cubic MnGa2O4 (Fd-3m, No. 227) by vdW-DF-cx (remark: doubtful) => hole effective mass (harmonic mean over directions) 3.667 m_0
rhombohedral Sc2In2AlN5 (R3m, No. 160), uniaxial strain ε = -2.25% along [0001] by DFT (PBEsol) => hole effective mass (harmonic mean over directions) 0.626 m_0, strain energy per atom 6.843 meV/atom, uniaxial stress (tension positive) -8.467 GPa
rhombohedral GeCr2SiS6 (R3, No. 146) by r²SCAN+rVV10 (remark: not the ground state) => hole effective mass (harmonic mean over directions) 2.455 m_0, largest local magnetic moment (spin contribution) 2.798 μB
trigonal CaMg2Bi2 (P-3m1, No. 164), +1% (0001) biaxial strain, out-of-plane dimension fixed by DFT (r2SCAN) => hole effective mass (harmonic mean over directions) 0.143 m_0, strain energy per atom 1.832 meV/atom, average in-plane normal stress (+ tensile, − compressive) 0.981 GPa; vs observed: unstrained CaMg2Bi2 (P-3m1): hole mass = 0.46 m_e (single crystal, density-of-states mass from room-temperature Seebeck and Hall data)
beta-Mg3As2, biaxially strained by -2% in the (10-10) plane by DFT (PBE) => hole effective mass (harmonic mean over directions) 0.178 m_0
tetragonal Pb2ZrTiO6 (P4/mmm, No. 123), at p = 2.5 GPa by r²SCAN+rVV10 => hole effective mass (harmonic mean over directions) 0.454 m_0
monoclinic CaGe2SiS5 (Cm, No. 8) by DFT (PBE) => hole effective mass (harmonic mean over directions) 0.455 m_0
rhombohedral MnPSe3 (R-3, No. 148), shear strain of +1.5% between the [11-20] and [1-100] directions by rev-vdW-DF2 (remark: doubtful) => hole effective mass (harmonic mean over directions) 1.080 m_0
monoclinic In8TeSeS6 (Cm, No. 8), -1.5% (010) biaxial strain, out-of-plane dimension fixed by DFT (PBE) => hole effective mass (harmonic mean over directions) 0.792 m_0
anti-Ruddlesden–Popper Ca4As2O (I4/mmm, No. 139), uniaxial strain ε = +1% along [001] by DFT (PBEsol) => hole effective mass (harmonic mean over directions) 0.328 m_0, strain energy per atom 0.650 meV/atom, uniaxial stress (tension positive) 1.019 GPa
tetragonal NaBiF2I2 (P4mm, No. 99) by revTPSS (remark: doubtful) => hole effective mass (harmonic mean over directions) 1.278 m_0
hexagonal AlB3P4 (P-6m2, No. 187) by PBE+D3(BJ) => hole effective mass (harmonic mean over directions) 0.576 m_0
monoclinic ordered Al0.5Ga1.5O3 (Cm, No. 8), +2% (010) biaxial strain, out-of-plane dimension fixed by DFT (PBE) => hole effective mass (harmonic mean over directions) 3.635 m_0
Cs4InNbBr12 (R-3m) by DFT (PBEsol) => hole effective mass (harmonic mean over directions) 2.224 m_0
PbZrO3 (Amm2) by DFT (PBEsol) => hole effective mass (harmonic mean over directions) 0.577 m_0
orthorhombic Al3B5N8 (Imm2, No. 44) by optB88-vdW (remark: doubtful) => hole effective mass (harmonic mean over directions) 1.662 m_0
rhombohedral ScAlO3 (R3m, No. 160) by DFT (PBE) => hole effective mass (harmonic mean over directions) 0.889 m_0, arithmetic mean of the Voigt and Reuss shear moduli 95.31 GPa, Hill-averaged Young's modulus 245.4 GPa, C11 305.3 GPa, C12 141.3 GPa; vs observed: ScAlO3 (perovskite, Pnma): shear modulus = 140 GPa (isotropic aggregate)
rhombohedral ZrSiC2 (R3m, No. 160) by LDA (VWN) => hole effective mass (harmonic mean over directions) 0.751 m_0
LiGaSiO4 (C2/m) by DFT (PBEsol) => hole effective mass (harmonic mean over directions) 1.628 m_0
trigonal InGa2B3N6 (P3m1, No. 156) by DFT (LDA) => hole effective mass (harmonic mean over directions) 1.012 m_0
FeSbI (Pmn21) by DFT (PBEsol) (remark: doubtful: the gap is so narrow that the bands may be inverted) => hole effective mass (harmonic mean over directions) 0.667 m_0
tetragonal YGe2NbO8 (I-4, No. 82), uniaxial strain ε = +1% along [100] by DFT (PBEsol) (remark: doubtful) => hole effective mass (harmonic mean over directions) 1.449 m_0
orthorhombic ZnSiO3 (Imm2, No. 44) by DFT (PBEsol) => hole effective mass (harmonic mean over directions) 0.973 m_0
PbTiBr6, two-dimensional (2D) nanosheet, ε = +3.2% along the shortest lattice translation, zero transverse strain by GLLB-SC => hole effective mass (harmonic mean over directions) 1.402 m_0
cubic SrTiO3 (Pm-3m, No. 221) by DFT (r2SCAN) (remark: doubtful) => hole effective mass (harmonic mean over directions) 1.158 m_0
tetragonal YPaO4 (I41/amd, No. 141), biaxially strained by +4.5% in the (001) plane by AM05 => hole effective mass (harmonic mean over directions) 1.108 m_0
monoclinic GeSiN2O (P21, No. 4), biaxially strained by +0.75% in the (100) plane by DFT (PBEsol) (remark: doubtful) => hole effective mass (harmonic mean over directions) 7.090 m_0
monoclinic Ge2Sb2S2Te3 (Cm, No. 8) by DFT (PBE) (remark: doubtful) => hole effective mass (harmonic mean over directions) 0.215 m_0
Hf4S7Se (R3m) by optB88-vdW => hole effective mass (harmonic mean over directions) 0.478 m_0
Ga2S2Te (I41md), -3.6% biaxial strain in the (001) plane, other dimensions held by DFT (PBEsol) => hole effective mass (harmonic mean over directions) 0.411 m_0, average in-plane normal stress (+ tensile, − compressive) -2.997 GPa
rhombohedral Li2SbNbO6 (R-3, No. 148), uniaxial strain ε = -2% along [11-20] by DFT (PBE) => hole effective mass (harmonic mean over directions) 2.365 m_0
tetragonal Na2HI (P4/mmm, No. 123), at p = 1 GPa by revPBE => hole effective mass (harmonic mean over directions) 0.836 m_0